{"formula": "trigonal S2Ti", "sg": "No. 164", "case": "constrained to the TiSe2 lattice", "xc": "rev-vdW-DF2", "frequency of the lowest Γ-point optical mode (negative values denote imaginary frequencies) [cm^-1]": 67.80}
{"formula": "ZnSnN2", "sg": "P-6m2", "xc": "r²SCAN+D3(BJ)-ATM", "DOS within ~0.2 eV of E_F [states/eV per atom]": 0.233, "mean carrier speed at the Fermi energy [10⁵ m/s]": 2.986}
{"formula": "trigonal Al3CuNi", "sg": "No. 156", "xc": "DFT-PBEsol", "cell length a [angstrom]": 4.062, "lattice parameter c [angstrom]": 4.885, "ρ [g/cm³]": 4.833, "⟨d_NN⟩ [angstrom]": 2.425, "shortest bond length from Ni to its first coordination sphere [angstrom]": 2.406, "longest Ni bond length in the first coordination shell [angstrom]": 2.744}
{"formula": "cubic Fe3NRh", "sg": "No. 221", "experiment": "saturation moment per atom = 1.66 μB (powder, saturation magnetisation)", "xc": "DFT-r2SCAN", "total magnetic moment per atom [μB per atom]": 1.92}
{"formula": "TaMoPt2", "sg": "Pmm2", "xc": "DFT-r2SCAN", "ρ [g/cm³]": 17.72, "⟨d_NN⟩ [angstrom]": 2.764, "cell length a [angstrom]": 2.767, "b-axis length [angstrom]": 4.535, "lattice parameter c [angstrom]": 4.983, "average of the 12 shortest interatomic distances from the Ta site [angstrom]": 2.812}
{"formula": "Cl2Hf4P2Se3Te", "case": "2D sheet", "xc": "DFT-r2SCAN", "remark": "doubtful", "VBM depth below vacuum [eV]": 5.20}
{"formula": "trigonal ordered GeS0.2Se1.8", "sg": "No. 156", "xc": "DFT (LDA)", "remark": "doubtful: it includes the strain energy of another functional's geometry", "ΔH_f [eV atom⁻¹]": -0.16}
{"formula": "orthorhombic ordered Sn0.5Si0.5O2", "sg": "No. 65", "case": "sheared by +6.75% between the [001] and [010] axes", "xc": "rigid-ion Morse (force field)", "strain energy [meV per atom]": 6.203, "shear stress σ_s [GPa]": 3.257}
{"formula": "monoclinic ordered Ga0.5Al0.5As", "sg": "No. 8", "case": "Cm site ordering", "xc": "GFN1-xTB (tight binding)", "atomic volume [A^3/atom]": 22.8}
{"formula": "2H-AgGaO2", "sg": "No. 194", "experiment": "AgGaO2 (β, cristobalite type): band gap = 2.18 eV", "xc": "mBJ", "theoretical E_g [eV]": 1.74}
{"formula": "monoclinic Al3Ga2InSb6", "sg": "No. 8", "xc": "DFT-PBEsol", "ρ [g/cm³]": 4.933, "⟨d_NN⟩ [angstrom]": 2.669, "cell length a [angstrom]": 7.601, "b-axis length [angstrom]": 13.16, "lattice parameter c [angstrom]": 7.612, "conventional-cell β [deg]": 109.5}
{"formula": "hexagonal Ag3Na3NiO4", "sg": "No. 186", "xc": "DFT-r2SCAN", "maximum spin magnetic moment on a single atom [μB]": 1.770}